Calculated properties

| Compound | Symmetry | System | Theory | Remark | Result | observed |
|---|---|---|---|---|---|---|
| monoclinic SrCa₅S₂Se₄ | C2/m, no. 12 | - | rev-vdW-DF2 | - | calculated band gap 2.04 eV | - |
| cubic Be₄SeO₃ | P4̄3m, no. 215 | - | GGA-PBEsol | - | transverse speed of sound in a polycrystal 5.236 km/s; elastic Debye temperature 826.8 K | - |
| monoclinic TaGaOCl₄ | C2, no. 5 | - | vdW-DF2 | - | energy of formation -1.84 eV/atom | - |
| trigonal K₃YNb₂O₈ | P3̄m1, no. 164 | - | GGA-PBEsol | - | hole mass (harmonic mean over directions) 3.115 m_e; shear modulus (Hill average) 21.78 GPa; Young's modulus (Hill average) 55.78 GPa; elastic constant C11 90.81 GPa; elastic constant C12 27.87 GPa | - |
| monoclinic Ba₂TcH₇ | Cm, no. 8 | applied [001]–[010] shear of +4.5% | optB88-vdW | - | calculated band gap 1.48 eV | - |
| B2 CoSi | - | (001) plane strained biaxially by -0.75% | PET-OMat-S (machine-learned potential) | - | lowest optical phonon at the zone centre (negative if imaginary) 262.6 cm⁻¹ | - |
| orthorhombic Ti₂PtAl₃ | Cmmm, no. 65 | - | DFT-LDA | - | volume 14.8 Å³/atom | - |
| D019 Mn₃Ge | - | (112̄0) plane strained biaxially by -1.2% | PET-OMat-S (machine-learned potential) | without LO-TO splitting | top optical phonon 322 cm-1 | - |
| tetragonal Lu₁₀CuAu | I4/mmm, no. 139 | - | r2SCAN+SOC | - | volume 26.4 Å³/atom | - |
| orthorhombic BaO₂ | Cmcm, no. 63 | [010] axis strained uniaxially by -2.4% | GAM | - | static permittivity 8.7 | unstrained BaO2 (C11, I4/mmm): static permittivity 10.7 (at 2 MHz) |
| Co2AuCu | P4/mmm | - | PET-OMat-S (machine-learned potential) | - | lowest optical phonon at the zone centre (negative if imaginary) 104.5 cm⁻¹ | - |
| monoclinic AlB₂N₃ | Cm, no. 8 | uniaxially strained by -3% along [100], zero transverse strain | r2SCAN+rVV10 | - | energy relative to the unstrained cell 7.079 meV/atom; uniaxial stress, positive in tension -8.540 GPa | - |
| hexagonal BaGa₅ | P6/mmm, no. 191 | - | OFR2 | - | energy of formation -0.28 eV/atom | - |
| rhombohedral ordered Cd₀.₂Zn₀.₈Te | R3m, no. 160 | - | GGA-PBEsol | - | elastic constant C13 29.07 GPa; elastic constant C33 89.08 GPa; elastic constant C44 18.47 GPa; Poisson's ratio (Hill average) 0.306; longitudinal speed of sound in a polycrystal 3.634 km/s; transverse speed of sound in a polycrystal 1.920 km/s | - |
| hexagonal KTe | P6₃/mmc, no. 194 | - | GGA-PBEsol | - | volume 40.0 Å³/atom | volume 42.70 Å³/atom (diffraction) |
| rhombohedral BiIn₃S₂Te₄ | R3m, no. 160 | - | rVV10 | - | density of states within about 0.2 eV of the Fermi level 0.298 states/eV per atom | - |